Ta3NiSe (P4/nmm) by r2SCAN+rVV10 -> ΔE vs. competing phases 86 meV per atom, total density of states (TDOS) at EF 0.47 per eV per atom
NaMn4AsS3 (Pmm2) by r2SCAN meta-GGA -> largest atomic magnetic moment 3.89 μ_B, net magnetization 0.00 T, energetic preference for ferromagnetism over the lowest-lying alternative ordering -486 meV per magnetic atom
LaGa2Ge2 (P63/mmc) by DFT (PBE) -> computed band-gap energy 0.0 eV
Sr2LaBiO6 (P21/c) by DFT (PBE) -> cell volume per atom 16 Å³/atom
NaScF4 (I41/a) by r2SCAN meta-GGA -> mass density 3.38 g/cm^3, E_coh 5.25 eV/atom
Li3Ni4F18 (P321) by r2SCAN+U -> cell volume per atom 10 Å³/atom
MnNiSb2 (P-3m1) by r2SCAN+rVV10 -> cell volume per atom 19 Å³/atom
MoAlB4 (Immm) by r2SCAN meta-GGA -> shear modulus μ 169 GPa, elastic modulus (E) 416 GPa
CrTiO3 (C2) by r2SCAN+U -> cell volume per atom 10 Å³/atom
ScWO4 (P21) by r2SCAN+U (remark: the magnetic order is undecided) -> largest atomic magnetic moment 0.47 μ_B, net magnetization 0.17 T, energetic preference for ferromagnetism over the lowest-lying alternative ordering 0.0 meV per magnetic atom
Sr2AuP (P21/m) by r2SCAN meta-GGA -> heat of formation -1.0 eV/atom
PbF2 (P41212) by DFT (PBE) -> cell volume per atom 20 Å³/atom [expt.: PbF2 (Fm-3m): volume = 18.02 Å³/atom (diffraction)]